Within DFT-PBE, trigonal CrAlLi2S4 (P-3m1, trigonal) is found to have a volume per atom of 16 Å^3/atom.

Within DFT-PBE, orthorhombic ZrCuCsSe3 (Cmcm, orthorhombic) is found to have a volume per atom of 28 Å^3/atom. When ZrCuCsSe3 (Cmcm) is measured, the volume is 26.32 Å³/atom (153 K, diffraction).

Zn3CoO4 (P3m1) was studied in DFT (r2SCAN), where its volume per atom equals 12 Å^3/atom.

hexagonal BiSn2Ba3Li3 (P-6m2, hexagonal) (NM calculation) was studied in DFT (r2SCAN), where its volume per atom equals 33 Å^3/atom.